DFT results

GFN1-xTB (tight binding) run on ordered AlP0.5As0.5 in R3m, uniaxially strained by -1% along [1-100] finished: volume per atom = 21 Å^3/atom
DFT (PBE) run on SrAgBi in P63/mmc finished: volume per atom = 31 Å^3/atom; vs measured: volume = 29.10 Å³/atom (diffraction)
rigid-ion Morse (force field) run on O9Sr3Ti2Zr in Cmmm, biaxially strained by -0.75% in the (001) plane finished: volume per atom = 13 Å^3/atom
DFT (PBE) run on ordered Al0.25In0.5Ga0.25N in Cm finished: volume per atom = 13 Å^3/atom
DFT (PBE) run on monoclinic CoSb2 in P2_1/c, uniaxially strained by -0.5% along [100] finished: volume per atom = 20 Å^3/atom
PBE+D3(BJ) run on 1T-SSeSn finished: volume per atom = 24 Å^3/atom
PET-OMat-S+D3(BJ) (machine-learned potential) run on CdCl2 in R-3m, uniaxially strained by +1.5% along [1-100] finished: volume per atom = 25 Å^3/atom; vs measured: unstrained CdCl2 (R-3m): volume = 24.94 Å³/atom (diffraction)
EAM (force field) run on B11 AgTi in P4/nmm, uniaxially strained by +0.75% along [100] finished: volume per atom = 18 Å^3/atom; vs measured: unstrained AgTi (P4/mmm): volume = 17.17 Å³/atom (diffraction)
PBE+D3 run on S2Sn in P6_3/mmc finished: volume per atom = 23 Å^3/atom
MACE-MPA-0 (machine-learned potential) run on Al3P2As in I-4m2 finished: volume per atom = 21 Å^3/atom
DFT (PBE) run on ordered Ir2Ge0.5Si0.5 in P-6m2 finished: volume per atom = 14 Å^3/atom
SevenNet-0 (machine-learned potential) run on ordered In0.25Ga0.375Al0.375N in Cm, uniaxially strained by +0.5% along [001] finished: volume per atom = 12 Å^3/atom
DFT (PBEsol) run on ordered Sn0.75Si1.25GeC in P3m1, external pressure of 5 GPa finished: volume per atom = 17 Å^3/atom
DFT (PBEsol) run on GeHfZn2 in P4/mmm finished: volume per atom = 16 Å^3/atom
DFT (PBE) run on SrCaHf2O6 in P4/mmm finished: volume per atom = 14 Å^3/atom
EAM (force field) run on AgCo2Ni in P3m1, uniaxially strained by +0.5% along [0001] finished: volume per atom = 13 Å^3/atom